Computed values

Eu2Tl2In (space group Pbam) by PBE+U => formation energy -0.33 eV/atom
Mo2W2S3Se5 (space group No. 156) by PBE+D3(BJ) => hole mass (harmonic mean over directions) 1.031 m_e
Ba2TiTaO6 (space group P4/mmm), -2.25% biaxial strain in the (001) plane, other dimensions held by PBE (remark: doubtful) => energy relative to the unstrained cell 19.91 meV/atom
MoReSe3S, isolated sheet by PBE+SOC (remark: doubtful) => work function 4.39 eV
HfTiCN (space group No. 6), -0.8% axial strain in the [001] direction by MACE-MPA-0 (machine-learned potential) => volume 11.0 Å³/atom
VHf2C3 (space group No. 10) by LDA (VWN) => density of states within about 0.4 eV of the Fermi level 0.351 states/eV per atom
LaKTe2 (space group No. 166), -3% strain along [1-100], no Poisson relaxation by PBEsol => lowest optical phonon at the zone centre (negative if imaginary) 89.36 cm⁻¹, mean electronic relative permittivity 6.725, long-wavelength refractive index (mean over directions) 2.593
AgBiVO4 (space group P4322) by r2SCAN => largest spin moment on one atom 0.960 μB
GeSiO4 (space group Cmmm), +3% biaxial strain in the (001) plane, other dimensions held by rigid-ion Morse (force field) => energy relative to the unstrained cell 27.05 meV/atom, mean in-plane stress, positive in tension 14.54 GPa
NbHfO4 (space group No. 7) by MACE-MPA-0 (machine-learned potential) => formation energy -3.09 eV/atom
C5Si3 (space group No. 156) by PBE (remark: doubtful: it includes the strain energy of another functional's geometry) => formation energy 0.53 eV/atom
W4S3Se4Te (space group P3m1) by HSE03 => calculated smallest direct gap 0.966 eV
A15 IrCr3, -1.6% axial strain in the [110] direction by PET-OMAD-S (machine-learned potential) => energy relative to the unstrained cell 2.331 meV/atom, uniaxial stress, positive in tension -3.873 GPa
fluorite-type CoSi2 (space group Fm-3m), -1.5% biaxial strain in the (001) plane by PBE => volume 12.7 Å³/atom [measured: unstrained CoSi2 (Fm-3m): volume = 12.87 Å³/atom (diffraction)]
NiMoSi (space group No. 216), at the lattice parameters of NbNiSi by MACE-MPA-0 (machine-learned potential) => shear modulus (Hill average) 46.61 GPa, Young's modulus (Hill average) 128.1 GPa, elastic constant C11 227.1 GPa, elastic constant C12 139.8 GPa, elastic constant C44 48.73 GPa, Poisson's ratio (Hill average) 0.374
Al6MoNb (space group No. 65) by PBEsol => calculated band gap 0.00 eV
wurtzite ZnTe (space group P63mc) by PBEsol => volume 28.0 Å³/atom [measured: volume = 27.59 Å³/atom (diffraction)]
NaBr2F (space group No. 123) by LDA => density 3.838 g/cm³, mean distance to the nearest neighbour 2.391 Å, lattice constant a 3.486 Å, lattice constant c 7.182 Å, mean distance from the Na site to its 4 nearest neighbours 2.465 Å
Bi2O2Se (space group No. 139), +4.5% strain along [001], no Poisson relaxation by MACE-MPA-0+D3(BJ) (machine-learned potential) => energy relative to the unstrained cell 14.86 meV/atom, uniaxial stress, positive in tension 5.389 GPa
Hf3Si3N8 (space group No. 174) by vdW-DF-cx => calculated smallest direct gap 2.240 eV
Pt2YKAs2 (space group No. 25) by PET-MAD-S 1.6 (machine-learned potential) => shear modulus (Hill average) 19.64 GPa, Young's modulus (Hill average) 53.96 GPa
AgLiClBr (space group P3m1), +3% biaxial strain in the (10-10) plane by PBE+D3(BJ) => volume 25.0 Å³/atom
rutile GeO2 (space group No. 136), 16 GPa by LDA => lowest optical phonon at the zone centre (negative if imaginary) 113.2 cm⁻¹, mean electronic relative permittivity 4.043, long-wavelength refractive index (mean over directions) 2.011, birefringence (extraordinary less ordinary index) 0.079 [measured: GeO2 (P42/mnm) at ambient pressure: electronic permittivity = 4.4 (along c); GeO2 (hexagonal, P3121) at ambient pressure: size of the birefringence = 0.04; GeO2 (tetragonal, rutile, P42/mnm) at ambient pressure: refractive index = 2.05]
SnV2CGe2 (space group P3m1) by r2SCAN+rVV10 => density of states within about 0.2 eV of the Fermi level 0.671 states/eV per atom